AlGaNSb in R3m / MACE-MPA-0 (machine-learned potential) (remark: doubtful: it relaxed to a cell whose proportions differ from the given one's by over 8%; without LO-TO splitting) / top zone-centre optical mode: 500 cm^-1
Mg₃Sb₂ in P3̄m1, lattice parameters set to Mg₃Bi₂ values / SevenNet-l3i5+D3(BJ) (machine-learned potential) / second-order elastic constant C11: 45.49 GPa / second-order elastic constant C12: 30.55 GPa / second-order elastic constant C13: 18.37 GPa / second-order elastic constant C33: 60.37 GPa / second-order elastic constant C44: 7.79 GPa
hexagonal LuSi₂, +1% (0001) biaxial strain / GGA-PBE / calculated energy gap: 0.00 eV
SnO2, sheet, +2% uniaxial strain in its plane, at right angles to a shortest lattice vector, other dimensions held / GGA-PBE / electron affinity (EA): 5.83 eV
Sc5In3N8 in Pmm2, +2.4% uniaxial strain along [010] / r2SCAN meta-GGA (remark: doubtful) / orientationally averaged effective hole mass (harmonic average): 0.604 m_e
Mn2PtNi in Pmmm / vdW-DF-cx / net magnetization: 2.17 μB per atom
Sn₂RbPCl₆ in P4/mmm / PET-OMat-S (machine-learned potential) / Voigt–Reuss–Hill shear modulus: 10.75 GPa / Hill-averaged Young's modulus: 28.26 GPa / second-order elastic constant C11: 55.45 GPa / second-order elastic constant C12: 8.53 GPa / second-order elastic constant C13: 10.88 GPa / second-order elastic constant C33: 56.54 GPa
TaNb2CN2 in C2, +1.2% biaxial strain in the (100) plane / DFT-LDA / lattice parameter a: 6.353 Å / unit-cell edge length b: 5.166 Å / cell parameter along the c axis: 4.144 Å / crystal density: 10.38 g/cm³ / ⟨d_NN⟩: 2.203 Å / shortest bond length from N to its first coordination sphere: 2.198 Å
NbTiC₂ in P4/mmm, +1.5% (001) biaxial strain / GGA-PBEsol / DOS within ~0.2 eV of E_F: 0.329 states/eV per atom / average band velocity magnitude at E_F: 6.337 10⁵ m/s / E_strained − E_unstrained: 9.732 meV per atom / avg. in-plane stress (+ = tension): 9.652 GPa
Al₄ZnMgO₈ in F4̄3m, +2.25% (001) biaxial strain / WC / calculated energy gap: 4.11 eV
Rh₄Nb₂TaTi in Amm2 / PET-OMat-S (machine-learned potential) / Voigt–Reuss–Hill shear modulus: 69.88 GPa / Hill-averaged Young's modulus: 188.7 GPa / polycrystalline Poisson's ratio ν (Hill average): 0.350 / aggregate compressional wave velocity V_P: 5.289 km s⁻¹ / v_t (polycrystal): 2.538 km s⁻¹ / Θ_D (elastic): 338.5 K
CuSbCl₄ in C2/m / PET-OMAD-S+D3(BJ) (machine-learned potential) / formation energy: -0.67 eV/atom
AgAl in Pm3̄m / PET-OMAD-S (machine-learned potential) / relative energy E_rel (reference: P4/mmm structure): 37.06 meV per atom
TaNBr in P3̄m1 / PBE+D3(BJ) / average volume per atom: 17.3 Å³ per atom
TlAgSe₂ in I4̄m2 / SevenNet-l3i5 (machine-learned potential) (remark: doubtful: it relaxed to a cell whose proportions differ from the given one's by over 8%) / average volume per atom: 25.9 Å³ per atom [experimental value: TlAgSe2 (P-31m): volume = 28.01 Å³/atom (diffraction)]
Si₅C₇ in Amm2 / r2SCAN+rVV10 / maximum first-shell C–neighbour separation r_max: 1.734 Å